TaSiC₂ (P3m1); PET-OMat-S (machine-learned potential) (remark: without LO-TO splitting); highest-frequency Γ mode without LO–TO splitting: 794 cm⁻¹
ScTaNi2Ga2 (Pmc21); MACE-MPA-0 (machine-learned potential) (remark: without LO-TO splitting); highest-frequency Γ mode without LO–TO splitting: 262 cm⁻¹
ScN (P6₃mc), on the lattice of InN; PW91 (remark: without LO-TO splitting); highest-frequency Γ mode without LO–TO splitting: 497 cm⁻¹; vs experiment: ScN (Fm-3m): highest zone-centre phonon 340.7 cm⁻¹ (film, spectroscopic ellipsometry)
ordered In₀.₅Al₀.₅P₀.₅As₀.₅ (P3m1), -1% biaxial strain in the (0001) plane; SevenNet-0+D3(BJ) (machine-learned potential) (remark: without LO-TO splitting); highest-frequency Γ mode without LO–TO splitting: 400 cm⁻¹